First-principles data

With HSEsol, we obtain for Na2ThSb2 [P-3m1, trigonal] a bulk modulus K of 57 GPa.
Calculations on CrNi [P4/mmm, tetragonal] with DFT-PBEsol yield a heat of formation of 0.0 eV per atom.
With DFT (r2SCAN), we obtain for Sr3CaCd4O8 [Pm] a heat of formation of -2.1 eV per atom.
With DFT (r2SCAN), we obtain for AgAu3Hg4S4 [P-1, triclinic] (+3% (100) biaxial strain) an atomic volume of 26 Å^3/atom.
Experiment gives ZnCO3 (R-3c) a volume of 9.39 Å³/atom (diffraction). Calculations on smithsonite (ZnCO3) [R-3c] with DFT-PBEsol yield an atomic volume of 9 Å^3/atom.
Calculations on W2S [C2/m, monoclinic] with DFT (r2SCAN) yield a d_avg (S site to first-shell neighbours) of 2.499 Å.
Calculations on InGaAl8As4P6 [Pm, monoclinic] (-0.75% (001) biaxial strain) with DFT (r2SCAN) yield an atomic volume of 22 Å^3/atom.
Calculations on Si2H2Cl4 [P21/c, monoclinic] with HSE06+BSE yield an electron–hole binding energy of the lowest direct excitonic state of 1.945 eV, a lowest bright exciton energy of 3.979 eV and a BSE refractive index at 589 nm of 1.755.
Calculations on Pb3Mg3Se2Te4 [Cm, monoclinic] with SCAN+rVV10 yield a calculated min. direct gap of 1.583 eV.
Calculations on Hf6ZrTiP2 [P4/mmm] with r2SCAN+D3(BJ) yield a calculated energy gap of 0.0 eV.
Calculations on PtFe15 [Pm-3m, cubic] (uniaxial strain ∥ [001]: +1%, transverse dimensions constant) with DFT-PBEsol yield an avg. NN distance r_NN of 2.430 Å, a smallest first-neighbour distance of platinum of 2.515 Å and a maximum distance from Pt to its first-shell neighbors of 2.857 Å.
With TM, we obtain for Hf4ZrSe8Te2 [P3m1, trigonal] a calculated energy gap of 0.0 eV.
Calculations on KAlSe2 [I4/mcm, tetragonal] with DD-r2SCANH yield a calculated energy gap of 4.8 eV.
Calculations on Hf6ScGaN [P3m1, trigonal] with PET-OMat-S (machine-learned potential) yield an atomic volume of 19 Å^3/atom.
With DFT (r2SCAN), we obtain for CdI2-type silicon disulfide (shear strain of +4.5% between the [0001] and [11-20] directions) (remark: doubtful) an electron effective mass m* of 0.39 mₑ.
Calculations on Au2Ag2Ga [Cmcm] with DFT (r2SCAN) yield a heat of formation of -0.1 eV per atom.
Calculations on Fe2CoMn3 [P2/m] (at 12 GPa) with BLYP yield a DOS near E_F (about ±0.4 eV) of 1.249 states/eV per atom and a largest local spin magnetic moment μ_spin of 1.014 Bohr magnetons.
With MS2, we obtain for a 2D sheet of Ga4TeSeS2 (uniaxially strained by -0.75% along a shortest lattice vector) (remark: doubtful) an electron effective mass m* of 0.35 mₑ.
Calculations on K2SI3Br3 [Fmm2, orthorhombic] (+2.4% biaxial strain in (001), no Poisson relaxation) with DFT-PBEsol yield an energy relative to the unstrained structure of 3.239 meV atom⁻¹ and a mean in-plane stress σ_∥ (positive = tensile) of 0.638 GPa.
With DFT (r2SCAN), we obtain for La2YIn3S6 [C2/m, monoclinic] a bulk modulus K of 43 GPa.
Measurements on SnS2 (P-3m1) find a smallest direct gap of 2.88 eV (optical measurement). Calculations on tin disulfide (SnS2) [P-6m2, hexagonal] with mBJ yield a calculated min. direct gap of 1.360 eV.
Calculations on Mg4IrPtAl2 [P-6m2, hexagonal] (P = 6 GPa) with DFT (LDA) yield a calculated energy gap of 0.0 eV.
Calculations on Fe2CoPd3Ni2 [R3m, rhombohedral] (P = 1.5 GPa) with DFT-PBEsol yield a DOS near E_F (about ±0.2 eV) of 0.998 states/eV per atom, a spin polarisation near the Fermi level of -59.02 % and a largest local spin magnetic moment μ_spin of 2.814 Bohr magnetons.
With MS2, we obtain for InGa7Se7S [P3m1, trigonal] (+2% (0001) biaxial strain) a calculated min. direct gap of 0.873 eV.
When AgAlSe2 (I-42d) is measured, the band gap is 2.7 eV (powder, diffuse reflectance). Calculations on chalcopyrite silver aluminum selenide [I-42d, tetragonal] with DD-RSH-CAM yield a calculated energy gap of 2.7 eV.
With DFT-PBEsol, we obtain for SnC2N4 [Pn-3m, cubic] a static relative permittivity of 5.
Calculations on TaMoCo4Al2 [P4/mmm, tetragonal] (+1.5% biaxial strain in (001), no Poisson relaxation) with DFT-PBEsol yield a net magnetic moment μ of 0.6 Bohr magnetons per atom.
With DFT-PBEsol, we obtain for Ga4NSb3 [P3m1, trigonal] a DOS near E_F (about ±0.2 eV) of 0.227 states/eV per atom.
With DFT (r2SCAN), we obtain for PdNiIn2Bi [P3m1, trigonal] (+1.5% (10-10) biaxial strain) a DOS near E_F (about ±0.2 eV) of 0.473 states/eV per atom and a mean in-plane stress σ_∥ (positive = tensile) of 1.134 GPa.
Measurements on unstrained Ni (Fm-3m) find a saturation moment per atom of 0.6 μB (bulk value). With vdW-DF-cx, we obtain for fcc nickel (uniaxial [111] strain of +0.75%) a net magnetic moment μ of 0.6 Bohr magnetons per atom.
Experimentally, unstrained TiS (R-3m) has a volume of 14.86 Å³/atom (diffraction). Calculations on titanium monosulfide (TiS) [P-6m2, hexagonal] (+2.4% (11-20) biaxial strain) with GFN1-xTB (tight binding) yield an atomic volume of 16 Å^3/atom.
Calculations on MgSnZnSe3 [P3m1, trigonal] with PET-OMat-S (machine-learned potential) yield an atomic volume of 23 Å^3/atom.